According to PET-OMat-S (machine-learned potential), PtPdFe2 (P4mm) has a shear modulus (Hill average) of 35.64 GPa, a Young's modulus (Hill average) of 99.81 GPa, an elastic constant C11 of 241.0 GPa, an elastic constant C12 of 88.62 GPa, an elastic constant C13 of 170.4 GPa and an elastic constant C33 of 194.5 GPa.
At the GFN1-xTB (tight binding) level, alpha-silicon nitride shows a theoretical band gap of 4.78 eV. In the lab, it shows an optical gap of 5.6 eV (powder, diffuse reflectance edge).
At the non-SCC DFTB+LJ (tight binding) level, h-boron nitride (P63/mmc, no. 194) (sheared by +2.25% between the [11-20] and [1-100] axes) (remark: doubtful) shows a hole mass (harmonic mean over directions) of 0.951 m_e.
According to GGA-PBE, VNiSi (F-43m) has a magnetic moment of 0.31 μB per atom.
According to PBE+U, KNa2VO3 (Pnma) has a largest spin moment on one atom of 1.820 μB.
At the SCAN level, Ru5Pt (Pmmn) (+1.5% biaxial strain in the (001) plane) shows a density of states within about 0.4 eV of the Fermi level of 0.932 states/eV per atom.
At the PBE0@PBE level, rutile tin dioxide (under biaxial strain of +2% in the (001) plane) shows a theoretical smallest direct gap of 3.339 eV. When SnO2 (P42/mnm) is measured, the band gap is 3.5 eV (n-type electrode).
At the GGA-PBE level, Cd2MgS2Se (P3m1, no. 156) (at the lattice parameters of MgZn2S2Se) shows a mean distance to the nearest neighbour of 2.412 Å and a mean distance from the Cd site to its 4 nearest neighbours of 2.460 Å.
At the GGA-PBEsol level, TiAl3-type Ga3Nb shows a density of states within about 0.2 eV of the Fermi level of 0.160 states/eV per atom and a mean Fermi velocity of 3.503 10⁵ m/s.
At the HSE06 hybrid DFT level, cubic hafnia (pressure: 3 GPa) shows a theoretical smallest direct gap of 5.445 eV. Experiment gives HfO2 (monoclinic, P21/c) at ambient pressure a smallest direct gap of 5.61 eV (powder, 300 K, diffuse reflectance).
At the r²SCAN+D3(BJ) level, LuIn3 intermetallic (Pm-3m, no. 221) shows a volume of 23.4 Å³ per atom. When LuIn3 (Pm-3m) is measured, the volume is 23.59 Å³/atom (diffraction).
According to HSE06@PBE, Cd3ZnS4 (P-43m) (+1% biaxial strain in the (001) plane, other dimensions held) has a theoretical band gap of 2.24 eV.